When CuAlO2 (R-3m) is measured, the electronic permittivity is 3.6 (single crystal, along c, refractive index from interference fringes). We ran DFT (PBEsol) on delafossite CuAlO2 in R-3m and found that its orientationally averaged electronic relative permittivity εr,∞ is 5.737, its direction-averaged n(0) is 2.395 and its ne − no is -0.361.

We ran DFT (PBEsol) on PtHfBa2O6 in No. 225 and found that its direction-averaged n(0) is 2.421 and its ne − no is 0.000.

When RhRuCaP2 in No. 119 (in the unit cell of SrRuRhP2) is calculated with r2SCAN meta-GGA, the ⟨dNN⟩ is 2.526 Å and the ⟨dNN⟩ (Ca site, 16-fold coordination) is 3.423 Å.

As measured, In0.5Al0.5P (alloy, F-43m) has a smallest direct gap of 2.61 eV (film, 6e+17 carriers per cm³, p-type cladding layer in laser structure, photoreflectance). We ran WC on ordered In0.5Al0.5P in No. 115 (+2% biaxial strain parallel to (001)) and found that its computed bandgap is 1.52 eV.

When Au2Cu3 in R-3m is calculated with r2SCAN meta-GGA, the basal-plane ρe-ph at 300 K is 6.506 micro-ohm cm, the phonon contribution to the c-axis resistivity at 300 K is 6.430 micro-ohm cm, the EPC constant λ is 0.246 and the electronic mean free path ℓ at 300 K is 17.08 nm.

When NaHClF in No. 31 is calculated with DD-r²SCANH, the computed bandgap is 9.03 eV.

When ZrTeHBr in No. 160 is calculated with DFT-LDA, the hole conductivity effective mass (directional harmonic mean) is 0.728 m_0, the G_VRH is 25.94 GPa, the Young's modulus (Voigt–Reuss–Hill average) is 64.43 GPa, the elastic modulus C11 is 151.3 GPa and the elastic modulus C12 is 35.32 GPa.

When AlNbTi in No. 44 is calculated with DFT (PBEsol), the ν (Hill average) is 0.310, the longitudinal sound velocity vl (polycrystalline) is 6.295 km s⁻¹, the polycrystalline transverse sound velocity is 3.301 km s⁻¹ and the Debye temperature from elastic constants is 431.4 K.